At the DFT (PBEsol) level, NiPdTe (#62) shows a volume per atom of 16.2 Å3/atom.

Measurements on Ag2VO2(PO4) (C2/m) find a volume of 12.33 Å³/atom (diffraction). At the r2SCAN meta-GGA level, Ag<sub>2</sub>VO<sub>2</sub>(PO<sub>4</sub>) (#12) shows a volume per atom of 12.2 Å3/atom.